At the PBEsol level, CsNaH2O2 in Pm shows a heat of formation of -1.30 eV per atom. At the PBE level, Sn2ZrTiO6 in P4mm (remark: doubtful: it includes the strain energy of another functional's geometry) shows a heat of formation of -2.28 eV per atom. According to LAK, SnSi2Ge3 in Cm (Cm configuration) has a heat of formation of 0.09 eV per atom. At the LDA level, Ba2CuS3 in P-6 (remark: doubtful: it includes the strain energy of another functional's geometry) shows a heat of formation of -1.12 eV per atom. At the optB88-vdW level, Ge2BiSbTe5 in R3m shows a heat of formation of -0.14 eV per atom. According to SCAN, GePb2C3 in C2/m (remark: doubtful: it includes the strain energy of another functional's geometry) has a heat of formation of 1.01 eV per atom. At the PET-OMat-S (machine-learned potential) level, CuAl4 in I4/mmm shows a heat of formation of -0.07 eV per atom. According to r²SCAN+D3(BJ), InS in P63/mmc has a heat of formation of -0.76 eV per atom. As measured, InS (Pnnm) has a formation enthalpy of -140.6 kJ/mol (298 K). According to SevenNet-l3i5 (machine-learned potential), stannite-type Cu2FeSnSe4 has a heat of formation of -0.27 eV per atom. When it is measured, the formation enthalpy is -254 kJ/mol (298.15 K, calorimetry of direct synthesis from the elements). At the PET-OMat-S (machine-learned potential) level, Mn2Fe2CoNi3 in P4mm shows a heat of formation of -0.01 eV per atom. According to PBEsol, La8Se in P-62m has a heat of formation of -0.37 eV per atom. At the LDA level, CdInGaTe4 in P222 shows a heat of formation of -0.31 eV per atom.